First-principles data

According to HSE06, ZrGe2SiO8 (Pmmm) has a calculated smallest direct gap of 2.899 eV. At the LDA level, Al5 In2 (C2/m) (+0.5% biaxial strain in the (100) plane) shows a density of states within about 0.2 eV of the Fermi level of 0.390 states/eV per atom, an energy relative to the unstrained cell of 0.110 meV/atom and a mean in-plane stress, positive in tension of 0.370 GPa. At the HSE03 level, a sheet of Hf1 S2 Se2 Ti1 (+1.6% biaxial strain in its plane) shows a calculated smallest direct gap of 0.902 eV. According to PET-OMAD-S (machine-learned potential), CdHg2S3 (Cm) has a bulk modulus of 59 GPa. At the PW91 level, tetrataenite (NiFe) (+1% biaxial strain in the (001) plane, other dimensions held) shows a density of states within about 0.2 eV of the Fermi level of 0.650 states/eV per atom, a mean Fermi velocity of 4.465 10⁵ m/s, a spin polarisation near the Fermi level of -48.04 % and a largest spin moment on one atom of 2.696 μB. Experiment gives unstrained NiFe (alloy, Fm-3m) an ordered moment of 2.6 μB (for Fe, neutron diffuse scattering). According to PBE+D3(BJ), B4 N3 P1 (Pmm2) has a lattice constant a of 2.671 Å, a lattice constant b of 6.678 Å, a lattice constant c of 4.725 Å, a density of 2.291 g/cm³ and a mean distance to the nearest neighbour of 1.513 Å. At the EAM (force field) level, Fe2 Pd3 Pt3 (P4mm) (-2.25% biaxial strain in the (001) plane) shows a volume of 14 Å³ per atom. According to LDA, a sheet of Ga5 In3 Se8 (-1% biaxial strain in its plane) has a mean distance to the nearest neighbour of 2.461 Å, a height between the outermost atoms of 5.304 Å, a shortest distance from In to its first shell of neighbours of 2.544 Å and a longest distance from In to its first shell of neighbours of 2.697 Å. According to MACE-MPA-0 (machine-learned potential), tetragonal BaTiO3 (P4mm) (remark: without LO-TO splitting) has a highest zone-center phonon frequency of 554 cm⁻¹. As measured, BaTiO3 (P4mm) has a highest zone-centre phonon of 520 cm⁻¹ (tetragonal perovskite, powder, 300 K, Raman spectroscopy). According to PBEsol, CuAl4 (Ccce) (at 2.5 GPa) has a longest distance from Al to its first shell of neighbours of 3.003 Å and a change in volume of -2.860 %. At the MACE-MPA-0 (machine-learned potential) level, L12 PdAu3 shows a shear modulus (Hill average) of 33.27 GPa, a Young's modulus (Hill average) of 92.53 GPa, an elastic constant C11 of 168.4 GPa, an elastic constant C12 of 127.1 GPa, an elastic constant C44 of 45.78 GPa and a Poisson's ratio (Hill average) of 0.391. At the r²SCAN level, Hf2 O8 Si1 Zr1 (I-4m2) (on the lattice of Hf2TiSiO8) shows a mean electron effective mass of 0.68 electron masses. According to WC, Nb1 Si2 Ti1 (Cmmm) has a formation energy of -0.5 eV per atom. According to r²SCAN, Cd1 Te1 (P6_3/mmc) has a volume of 28 Å³ per atom. As measured, Cd1 Te1 (F-43m) has a volume of 34.01 Å³/atom (diffraction). According to PET-OMat-S (machine-learned potential), Ta3Cu (Pm-3m) has a volume of 17 Å³ per atom. At the PET-OMat-S (machine-learned potential) level, Al1 Ga1 In1 Sb3 (P3m1) shows an elastic constant C44 of 20.51 GPa, a Poisson's ratio (Hill average) of 0.274, a Vickers hardness (empirical estimate) of 3.403 GPa, a longitudinal speed of sound in a polycrystal of 3.824 km/s, a transverse speed of sound in a polycrystal of 2.134 km/s and an elastic Debye temperature of 222.2 K.